Computed values

formula & space group & system & measured & functional & remark & energy of formation [eV/atom] \\
\hline
A15 trimolybdenum silicide & Pm-3n & - & formation enthalpy = -116.3 kJ/mol, or -0.3013 eV/atom (cubic, 298 K) & DFT-HSE06 & - & -0.34 \\
YInCO & P63mc & - & - & SCAN & doubtful: it includes the strain energy of another functional's geometry & -1.35 \\
monoclinic Pd2Pb2SeS & P21 & superlattice, 4/4 stacking & - & MACE-MPA-0 (machine-learned potential) & - & -0.32 \\
cubic Pd3Pb & Pm-3m & - & formation enthalpy = -118.4 kJ/mol (high-temperature direct synthesis calorimetry) & RPA@r2SCAN & - & -0.36 \\
Ti3Ge & Cmcm & - & - & DFT-r2SCAN & - & -0.46 \\
ScNi4Au & F-43m & - & - & mBEEF & doubtful: it includes the strain energy of another functional's geometry & -0.42 \\
chalcopyrite MgSiP2 & I-42d & - & - & PET-MAD-S 1.6 (machine-learned potential) & - & -0.53 \\
tetragonal ordered Sn0.5Ge0.5Se2 & I-4 & superlattice, 3/3 stacking & - & DFT-r2SCAN & - & -0.35 \\
monoclinic Rb2HfF4Br2 & C2/m & - & - & DFT-PBEsol & - & -2.86 \\
cubic TaMo2 & Fd-3m & - & - & PET-OMat-S (machine-learned potential) & - & 0.04 \\
tetragonal Ni2B (dinickel boride) & I4/mcm & - & formation enthalpy = -63.8 kJ/mol (tetragonal, 298 K) & rev-vdW-DF2 & doubtful: it includes the strain energy of another functional's geometry & -0.29 \\
rhombohedral Ni6MnBi & R-3m & superlattice, 2/2 stacking & - & DFT-PBEsol & - & 0.05 \\
B8 aluminum arsenide & - & - & AlAs (F-43m): formation enthalpy = -27 kcal/mol, or -0.585 eV/atom & RPA@r2SCAN & - & -0.36 \\
chalcopyrite copper aluminum ditelluride & - & - & - & DFT (LDA) & doubtful: it includes the strain energy of another functional's geometry & -0.21 \\
rhombohedral LaZrP2 & R-3m & - & - & PET-OMat-S (machine-learned potential) & - & -1.48 \\
tetragonal YCoFeSi2 & I-4m2 & - & - & LAK & - & -0.44 \\
PuRh3B2 & P6/mmm & - & - & DFT-r2SCAN & doubtful: it includes the strain energy of another functional's geometry & -0.71 \\
monoclinic AgCuAl2Se2Te2 & C2 & - & - & DFT-r2SCAN & - & -0.56 \\
Mo2Ni3Pt3 & R-3m & 1 + 1 superlattice & - & DFT-HSE06 & doubtful: it includes the strain energy of another functional's geometry & -0.05 \\
SnHgSe2 & - & sheet & - & PBEsol+D3 & doubtful: it includes the strain energy of another functional's geometry & -0.05 \\
triclinic CoIr2PdSi2Ge2 & P1 & superlattice, 2/2 stacking & - & DFT-r2SCAN & - & -0.50 \\
trigonal Ca2Ni3CuSiGe & P3m1 & superlattice, 1/1 stacking & - & DFT-HSE06 & - & -0.45 \\
Fe6Al2N & P4/mmm & - & - & MACE-MPA-0 (machine-learned potential) & - & -0.23 \\
hexagonal ScInTe2 & P-6m2 & superlattice, 4/4 stacking & - & DFT-r2SCAN & - & -0.90 \\